Simulation summary

With DFT-PBE, we obtain for a film, in (110) orientation, of BeFeNiSi (about 8 Å thick, with Mg for the outermost Be) (remark: doubtful) a largest local magnetic moment (spin contribution) of 1.063 μ_B.

With HSEsol, we obtain for a sheet of CoNiBr4 [C2/m] (2 layers) a largest local magnetic moment (spin contribution) of 2.608 μ_B.

Calculations on Cd2Al3CrS8 [R-3m] with r2SCAN+rVV10 yield a largest local magnetic moment (spin contribution) of 2.769 μ_B.

With DFT-PBE, we obtain for arsenic replacing selenium (As_Se) in a sheet of Al2SeS (1 in 9) a largest local magnetic moment (spin contribution) of 0.591 μ_B.

With DFT-PBE, we obtain for rhombohedral NaCrSe2 [R-3m] a largest local magnetic moment (spin contribution) of 3.011 μ_B. Measurements on it find an ordered moment of 2.36 μB (for Cr, powder neutron diffraction).

Calculations on Se substituting for S in CeAsS [P4/nmm] (25% Se) with DFT-PBE yield a largest local magnetic moment (spin contribution) of 0.590 μ_B, a DOS within ~0.4 eV of EF of 1.459 states/eV per atom and a degree of spin polarisation around EF of 71.16 %.

With DFT-HSE06, we obtain for monoclinic HfTiV2O8 [Pm] a largest local magnetic moment (spin contribution) of 1.042 μ_B.

Calculations on rhombohedral BiFeO3 with DFT-r2SCAN yield a largest local magnetic moment (spin contribution) of 3.955 μ_B. In experiments on it, the ordered moment is 3.75 μB (R3c, for Fe).

Calculations on orthorhombic CoMg4O5 [Immm] with DFT (LDA) yield a largest local magnetic moment (spin contribution) of 2.482 μ_B.

Calculations on monoclinic GdInO3 [C2/m] with DFT-PBE yield a largest local magnetic moment (spin contribution) of 6.772 μ_B.

Calculations on trigonal Cs2CoNiCl6 [P-3m1] with DFT-PBE yield a largest local magnetic moment (spin contribution) of 2.499 μ_B.

With DFT-PBE, we obtain for rhombohedral Li2MgMn3O8 [R-3m] a largest local magnetic moment (spin contribution) of 2.496 μ_B. In experiments on Li2MgMn3O8 (cation-ordered cubic spinel, P4332), the ordered moment is 3 μB (powder, for Mn, 1.8 K, SQUID magnetisation isotherm up to 7 T).